First-principles data

- TaNiSi in F-43m, cubic, neutral silicon antisite on the nickel site (Si_Ni), supercell of 24 atoms: PBE density of states within about 0.4 eV of the Fermi level 0.545 states/eV per atom
- GaP, (110) surface plane, 5.8 Å thick: WC ionization energy 5.43 eV; vs experiment: ionisation energy 5.98 eV (single crystal, (110) face, 1x1 surface)
- ordered NiSb0.5As0.5 in P-6m2, hexagonal, (11-20) surface plane, 7.5 Å thick: LDA calculated band gap 0.00 eV
- Cu in Fm-3m, (111) surface, 4.1 Å film: PBE work function 4.73 eV; vs experiment: work function 4.94 eV (single crystal, (111) face, clean surface)
- strontiofluorite (SrF2), (311) surface plane, 5.3 Å thick: PBEsol electron affinity 0.52 eV
- GeZrO4 in P4/nbm, tetragonal: AM05 mean electron effective mass 1.02 m_e
- NiAg3Al6 in P-3m1, trigonal: MACE-MPA-0 (machine-learned potential) elastic constant C44 19.95 GPa, highest zone-centre vibration of the computed cell 326.6 cm⁻¹, energy of mixing from Ag2Al3 and Ni2Al3 in the P-3m1 structure 32.00 meV/atom, Poisson's ratio (Hill average) 0.368, longitudinal speed of sound in a polycrystal 4.745 km/s, transverse speed of sound in a polycrystal 2.167 km/s
- Sr2FeO3Cl in P4/nmm, tetragonal, (100) surface plane, 9.7 Å thick: HSEsol (remark: not the ground state; doubtful: differences from other cells or methods may come from unequal k-meshes, smearings or other settings) largest spin moment on one atom 3.922 μB
- CaMg4Hf in P-6m2, hexagonal, neutral vacant hafnium site (Va_Hf), supercell size: 36 atoms, reference: pure elements: r²SCAN (remark: doubtful: it includes the strain energy of another functional's geometry) formation energy 0.52 eV
- ordered NbAs0.5P0.5 in Imm2, orthorhombic: LDA lattice constant a 3.342 Å, lattice constant b 3.385 Å, lattice constant c 11.40 Å, density 7.513 g/cm³, mean distance to the nearest neighbour 2.531 Å, shortest distance between two atoms 2.506 Å
- Ba2Pd4BiAs3 in I4mm, tetragonal: SevenNet-0 (machine-learned potential) formation energy -0.71 eV/atom
- CoNi4Al2Si3 in Amm2, orthorhombic, silver replacing nickel (Ag_Ni) (next to 2 Al, 6 Ni and 6 Si), doped with 12.5% silver: r²SCAN lattice constant a 2.778 Å, lattice constant b 4.078 Å, lattice constant c 20.43 Å, mean distance from the doped site to its 14 nearest neighbours 2.676 Å, change in volume per atom 5.035 %
- CaH4CdO4 in P2/m, monoclinic: revPBE+D3(BJ) (remark: doubtful) hole mass (harmonic mean over directions) 1.254 m_e
- Ir3Rh in I4/mmm, tetragonal, neutral rhodium antisite on the iridium site (Rh_Ir) (site 1 of 2), supercell of 32 atoms, under rhodium-rich conditions: PET-MAD-S 1.6 (machine-learned potential) formation energy -0.07 eV
- PtNiAl3 in P3m1, trigonal, (11-20) surface plane, 4.1 Å thick: PBE density of states within about 0.2 eV of the Fermi level 0.523 states/eV per atom
- MgSnSSe in R3m, rhombohedral, (11-20) surface plane, 5.9 Å thick: HSE06@PBE electron affinity 2.94 eV
- Ga3Al3P5As in P1, triclinic, neutral vacant phosphorus site (Va_P) (site 2 of 5), supercell size: 24 atoms, reference: pure elements: MACE-MPA-0 (machine-learned potential) formation energy 2.89 eV
- ZrN, (10-10) thin film, approximately 8 Å thick, with As on the outermost N sites: PBE calculated band gap 0.00 eV
- MnCo in P-6m2, hexagonal, (11-20) surface plane, 7.3 Å thick: PBE (remark: doubtful) work function 4.49 eV
- ordered GaP0.5As0.5 in P3m1, trigonal, tin replacing phosphorus (Sn_P), 1 out of 9: PBE0 calculated widest gap near the Fermi level 0.953 eV, calculated gap between filled and empty levels 0.652 eV, largest spin moment on one atom 0.113 μB; vs experiment: undoped GaP0.5As0.5 (alloy, F-43m): band gap 2.05 eV
- Sb2SeTe2 in R3m, rhombohedral: MACE-MPA-0+D3(BJ) (machine-learned potential) volume 29.5 Å³/atom; vs experiment: Sb2SeTe2 (R-3m): volume 30.32 Å³/atom (302 K, diffraction)
- ordered PtPdTe3.5S0.5 in P3m1, trigonal, far configuration: PBEsol density of states within about 0.4 eV of the Fermi level 0.437 states/eV per atom, interaction energy of the pair (negative for attraction) -0.114 eV
- CoNiGeSi, (001) thin film, ~9 Å thick, indexed on the ordered crystal's axes, outermost Co replaced by Ru: PBEsol density of states within about 0.2 eV of the Fermi level 0.412 states/eV per atom
- Y2C electride: PBEsol density of states within about 0.2 eV of the Fermi level 0.915 states/eV per atom, mean Fermi velocity 2.229 10⁵ m/s
- alpha-KHF2 in I4/mcm, tetragonal, (100) surface plane, 14.0 Å thick: LDA ionization energy 8.54 eV
- TaMoSe4 in P-6m2, neutral Mo vacancy, 24-atom cell: rev-vdW-DF2 mean outward shift of the defect site's first shell of neighbours -0.004 Å, largest shift of a host atom 0.027 Å
- GaScAlBN4 in Aem2, orthorhombic: LDA (remark: doubtful: it includes the strain energy of another functional's geometry) formation energy -1.26 eV/atom
- ordered Zr0.5Ti0.5O2 in Pmn21, orthorhombic: rigid-ion Morse (force field) volume 19.3 Å³/atom
- ordered BiSbSe1.5S0.5Te in Pm, monoclinic: PBE+D3(BJ) mean distance from Se to its 3 nearest neighbours 2.854 Å, mean distance from S to its 3 nearest neighbours 2.699 Å
- ordered Cd0.4Hg0.6Se0.2Te0.8 in Imm2, orthorhombic: PBEsol shear modulus (Hill average) 13.89 GPa, Young's modulus (Hill average) 37.63 GPa, Poisson's ratio (Hill average) 0.354, longitudinal speed of sound in a polycrystal 2.953 km/s, transverse speed of sound in a polycrystal 1.402 km/s, elastic Debye temperature 146.0 K
- Ga5Sb4Bi in R3m, rhombohedral, (11-20) surface plane, 4.4 Å thick: PBE ionization energy 4.73 eV
- HfPtBi in I4mm, tetragonal: PBEsol density of states within about 0.4 eV of the Fermi level 0.483 states/eV per atom